{"formula": "Co2VIn", "sg": "P4/mmm", "xc": "DFT (r2SCAN)", "modulus of elasticity in shear [GPa]": 87.8, "tensile modulus [GPa]": 223, "Poisson's coefficient ν": 0.27, "mass density [g cm⁻³]": 8.66, "bulk modulus −V(∂P/∂V) [GPa]": 159, "A_U": 0.22}
{"formula": "NaBPh4", "sg": "I-42m", "xc": "r2SCAN+rVV10", "modulus of elasticity in shear [GPa]": 5.6, "tensile modulus [GPa]": 14.4, "Poisson's coefficient ν": 0.29, "mass density [g cm⁻³]": 1.24, "bulk modulus −V(∂P/∂V) [GPa]": 11.5, "A_U": 0.75}
{"formula": "Y4C2O", "sg": "Imma", "xc": "DFT (r2SCAN)", "modulus of elasticity in shear [GPa]": 67.4, "tensile modulus [GPa]": 165, "Poisson's coefficient ν": 0.23, "mass density [g cm⁻³]": 5.12, "bulk modulus −V(∂P/∂V) [GPa]": 101, "A_U": 0.29}
{"formula": "intermetallic Ru2ZrGa", "sg": "Fm-3m", "xc": "DFT (r2SCAN)", "modulus of elasticity in shear [GPa]": 78.6, "tensile modulus [GPa]": 209, "Poisson's coefficient ν": 0.33, "mass density [g cm⁻³]": 9.83, "bulk modulus −V(∂P/∂V) [GPa]": 205, "A_U": 0.01}
{"formula": "Ca4Al3CrSiBO14", "sg": "P1", "xc": "r2SCAN+U", "modulus of elasticity in shear [GPa]": 52.4, "tensile modulus [GPa]": 136, "Poisson's coefficient ν": 0.29, "mass density [g cm⁻³]": 3.19, "bulk modulus −V(∂P/∂V) [GPa]": 109, "A_U": 0.48}
{"formula": "intermetallic Pd4Cu3Zn2", "sg": "P-3m1", "xc": "DFT (r2SCAN)", "modulus of elasticity in shear [GPa]": 41.9, "tensile modulus [GPa]": 116, "Poisson's coefficient ν": 0.38, "mass density [g cm⁻³]": 10.3, "bulk modulus −V(∂P/∂V) [GPa]": 164, "A_U": 6.7}
{"formula": "intermetallic Fe2Al", "sg": "I4/mmm", "xc": "DFT (r2SCAN)", "modulus of elasticity in shear [GPa]": 71.6, "tensile modulus [GPa]": 185, "Poisson's coefficient ν": 0.29, "mass density [g cm⁻³]": 6.19, "bulk modulus −V(∂P/∂V) [GPa]": 149, "A_U": 2.1}
{"formula": "intermetallic RhCu2", "sg": "P-3m1", "xc": "DFT (r2SCAN)", "modulus of elasticity in shear [GPa]": 80.6, "tensile modulus [GPa]": 213, "Poisson's coefficient ν": 0.32, "mass density [g cm⁻³]": 10.3, "bulk modulus −V(∂P/∂V) [GPa]": 197, "A_U": 1.0}
{"formula": "La8As3PSe4", "sg": "R-3m", "xc": "r2SCAN+rVV10", "modulus of elasticity in shear [GPa]": 42.1, "tensile modulus [GPa]": 106, "Poisson's coefficient ν": 0.26, "mass density [g cm⁻³]": 6.12, "bulk modulus −V(∂P/∂V) [GPa]": 74.2, "A_U": 1.4}
{"formula": "C20H32Cl9In3P4", "sg": "P1", "xc": "r2SCAN+rVV10", "modulus of elasticity in shear [GPa]": 4.8, "tensile modulus [GPa]": 12.5, "Poisson's coefficient ν": 0.30, "mass density [g cm⁻³]": 1.89, "bulk modulus −V(∂P/∂V) [GPa]": 10.0, "A_U": 0.53}
{"formula": "YFeCoP2 (yttrium iron cobalt phosphide)", "sg": "I-4m2", "xc": "DFT (r2SCAN)", "modulus of elasticity in shear [GPa]": 86.2, "tensile modulus [GPa]": 213, "Poisson's coefficient ν": 0.24, "mass density [g cm⁻³]": 6.34, "bulk modulus −V(∂P/∂V) [GPa]": 134, "A_U": 0.82}
{"formula": "Pd8In", "sg": "I4/mmm", "xc": "DFT (r2SCAN)", "modulus of elasticity in shear [GPa]": 48.3, "tensile modulus [GPa]": 133, "Poisson's coefficient ν": 0.37, "mass density [g cm⁻³]": 11.6, "bulk modulus −V(∂P/∂V) [GPa]": 176, "A_U": 1.7}
{"formula": "P4O6S4", "sg": "I-4c2", "xc": "r2SCAN+rVV10", "modulus of elasticity in shear [GPa]": 6.5, "tensile modulus [GPa]": 16.1, "Poisson's coefficient ν": 0.24, "mass density [g cm⁻³]": 2.18, "bulk modulus −V(∂P/∂V) [GPa]": 10.2, "A_U": 0.15}
{"formula": "intermetallic SrMg2In6", "sg": "Immm", "xc": "DFT (r2SCAN)", "modulus of elasticity in shear [GPa]": 17.7, "tensile modulus [GPa]": 46.4, "Poisson's coefficient ν": 0.31, "mass density [g cm⁻³]": 5.53, "bulk modulus −V(∂P/∂V) [GPa]": 40.6, "A_U": 0.85}
{"formula": "Th3P4-type La3S4", "xc": "DFT (r2SCAN)", "modulus of elasticity in shear [GPa]": 26.4, "tensile modulus [GPa]": 71.4, "Poisson's coefficient ν": 0.35, "mass density [g cm⁻³]": 5.39, "bulk modulus −V(∂P/∂V) [GPa]": 78.9, "A_U": 0.04, "lab value": "density = 5.44 g/cm³ (x-ray), bulk modulus = 71.3 GPa (experimental value quoted in Table 1)"}
{"formula": "VCoIr", "sg": "P63/mmc", "xc": "DFT (r2SCAN)", "modulus of elasticity in shear [GPa]": 146, "tensile modulus [GPa]": 369, "Poisson's coefficient ν": 0.27, "mass density [g cm⁻³]": 13.4, "bulk modulus −V(∂P/∂V) [GPa]": 263, "A_U": 0.30}
{"formula": "cubic Sr2CdWO6", "xc": "DFT (r2SCAN)", "modulus of elasticity in shear [GPa]": 49.7, "tensile modulus [GPa]": 133, "Poisson's coefficient ν": 0.34, "mass density [g cm⁻³]": 6.77, "bulk modulus −V(∂P/∂V) [GPa]": 141, "A_U": 0.86}
{"formula": "AgAu7Sn2Sb2 (silver gold tin antimonide)", "sg": "I4/mmm", "xc": "DFT (r2SCAN)", "modulus of elasticity in shear [GPa]": 18.5, "tensile modulus [GPa]": 51.7, "Poisson's coefficient ν": 0.39, "mass density [g cm⁻³]": 12, "bulk modulus −V(∂P/∂V) [GPa]": 80.2, "A_U": 0.82}
{"formula": "intermetallic Ca2CuGa", "sg": "P2_1/m", "xc": "DFT (r2SCAN)", "modulus of elasticity in shear [GPa]": 16.9, "tensile modulus [GPa]": 44.4, "Poisson's coefficient ν": 0.31, "mass density [g cm⁻³]": 3.52, "bulk modulus −V(∂P/∂V) [GPa]": 39.0, "A_U": 0.75}
{"formula": "CrRhPt2", "sg": "P4/mmm", "xc": "DFT (r2SCAN)", "modulus of elasticity in shear [GPa]": 124, "tensile modulus [GPa]": 316, "Poisson's coefficient ν": 0.28, "mass density [g cm⁻³]": 15.8, "bulk modulus −V(∂P/∂V) [GPa]": 237, "A_U": 0.24}
{"formula": "BaNdFe2O5 (barium neodymium iron oxide)", "sg": "P4/mmm", "xc": "r2SCAN+U", "modulus of elasticity in shear [GPa]": 77.8, "tensile modulus [GPa]": 198, "Poisson's coefficient ν": 0.27, "mass density [g cm⁻³]": 6.56, "bulk modulus −V(∂P/∂V) [GPa]": 140, "A_U": 0.49}
{"formula": "ZrTaS4 (zirconium tantalum sulfide)", "sg": "C2/m", "xc": "r2SCAN+rVV10", "modulus of elasticity in shear [GPa]": 30.8, "tensile modulus [GPa]": 74.8, "Poisson's coefficient ν": 0.21, "mass density [g cm⁻³]": 5.28, "bulk modulus −V(∂P/∂V) [GPa]": 34.3, "A_U": 4.5}
{"formula": "copper metavanadate", "sg": "P-1", "xc": "DFT (r2SCAN)", "modulus of elasticity in shear [GPa]": 30.0, "tensile modulus [GPa]": 72.8, "Poisson's coefficient ν": 0.21, "mass density [g cm⁻³]": 3.93, "bulk modulus −V(∂P/∂V) [GPa]": 13.7, "A_U": 11}
{"formula": "intermetallic YCuGa", "sg": "P-6m2", "xc": "DFT (r2SCAN)", "modulus of elasticity in shear [GPa]": 52.2, "tensile modulus [GPa]": 131, "Poisson's coefficient ν": 0.25, "mass density [g cm⁻³]": 6.42, "bulk modulus −V(∂P/∂V) [GPa]": 84.9, "A_U": 0.28}
{"formula": "intermetallic Ca4PdAg3", "sg": "P4/mmm", "xc": "DFT (r2SCAN)", "modulus of elasticity in shear [GPa]": 19.3, "tensile modulus [GPa]": 50.4, "Poisson's coefficient ν": 0.31, "mass density [g cm⁻³]": 5.08, "bulk modulus −V(∂P/∂V) [GPa]": 44.2, "A_U": 0.14}
{"formula": "Dy2Fe17C3", "sg": "R-3m", "xc": "DFT (r2SCAN)", "modulus of elasticity in shear [GPa]": 82.2, "tensile modulus [GPa]": 210, "Poisson's coefficient ν": 0.27, "mass density [g cm⁻³]": 7.95, "bulk modulus −V(∂P/∂V) [GPa]": 154, "A_U": 0.05}
{"formula": "intermetallic TiPdZn6", "sg": "P4/mmm", "xc": "DFT (r2SCAN)", "modulus of elasticity in shear [GPa]": 58.6, "tensile modulus [GPa]": 151, "Poisson's coefficient ν": 0.29, "mass density [g cm⁻³]": 8.00, "bulk modulus −V(∂P/∂V) [GPa]": 121, "A_U": 0.69}
{"formula": "K3O(NO2)", "sg": "I4cm", "xc": "DFT (r2SCAN)", "modulus of elasticity in shear [GPa]": 12.7, "tensile modulus [GPa]": 32.6, "Poisson's coefficient ν": 0.28, "mass density [g cm⁻³]": 2.24, "bulk modulus −V(∂P/∂V) [GPa]": 24.5, "A_U": 0.51}
{"formula": "Y6Rh2C", "sg": "P21/c", "xc": "DFT (r2SCAN)", "modulus of elasticity in shear [GPa]": 26.7, "tensile modulus [GPa]": 70.5, "Poisson's coefficient ν": 0.32, "mass density [g cm⁻³]": 5.70, "bulk modulus −V(∂P/∂V) [GPa]": 64.0, "A_U": 0.30}
{"formula": "YScCu2Ge2 (yttrium scandium copper germanide)", "sg": "P-3m1", "xc": "DFT (r2SCAN)", "modulus of elasticity in shear [GPa]": 62.8, "tensile modulus [GPa]": 156, "Poisson's coefficient ν": 0.24, "mass density [g cm⁻³]": 6.35, "bulk modulus −V(∂P/∂V) [GPa]": 95.8, "A_U": 0.57}
{"formula": "BiNi2InO6 (bismuth nickel indium oxide)", "sg": "R3", "xc": "r2SCAN+U", "modulus of elasticity in shear [GPa]": 74.5, "tensile modulus [GPa]": 194, "Poisson's coefficient ν": 0.30, "mass density [g cm⁻³]": 7.70, "bulk modulus −V(∂P/∂V) [GPa]": 163, "A_U": 0.07}
{"formula": "CuZrF6", "sg": "P-1", "xc": "DFT (r2SCAN)", "modulus of elasticity in shear [GPa]": 18.8, "tensile modulus [GPa]": 39.4, "Poisson's coefficient ν": 0.05, "mass density [g cm⁻³]": 3.90, "bulk modulus −V(∂P/∂V) [GPa]": 9.4, "A_U": 4.4}